Calculated properties

- Mg4Bi2N (space group #139): LAK volume 21 Å³ per atom
- RhAsS (space group #31): BEEF-vdW volume 17 Å³ per atom
- C2MgN2Se2 (space group P21/c): r2SCAN+D3(BJ) volume 19 Å³ per atom
- HfRhIn5 (space group P4/mmm): GGA-PBEsol volume 21 Å³ per atom
- Sr2Cu2HgO2Se2 (space group #139): LDA volume 18 Å³ per atom
- RuPd3Co2 (space group #156): PET-OMat-S (machine-learned potential) volume 14 Å³ per atom
- Cu2HgPbS3Se (space group #1), P1 ordering, 67% unlike pairs: PET-OMAD-S (machine-learned potential) volume 22 Å³ per atom
- germanium ditelluride (GeTe2) (space group #140): GGA-PBEsol volume 27 Å³ per atom
- PtNi3Se6 (space group #146): GGA-PBEsol volume 18 Å³ per atom
- NaCuCdS2 (space group #156), under an applied pressure of 1.5 GPa: HSE volume 20 Å³ per atom
- Sr4Ru2CoNiSi4 (space group C2): GGA-PBEsol volume 23 Å³ per atom
- Zn3STe2 (space group #156), uniaxial [1-100] strain of +1%: Stillinger-Weber (force field) volume 26 Å³ per atom
- BaO4 (space group P2/m): rev-vdW-DF2 (remark: doubtful: the cell isn't fully relaxed) volume 15 Å³ per atom
- niobium disulfide (NbS2) (space group #166), uniaxial [11-20] strain of -2%: rev-vdW-DF2 volume 20 Å³ per atom
- NaYbSe2 (space group #194): PET-OMat-S (machine-learned potential) volume 26 Å³ per atom [experiment: NaYbSe2 (R-3m): volume = 24.67 Å³/atom (298 K, diffraction)]
- Ni8Zn (space group #139), uniaxial [110] strain of +1%: GGA-PBEsol volume 11 Å³ per atom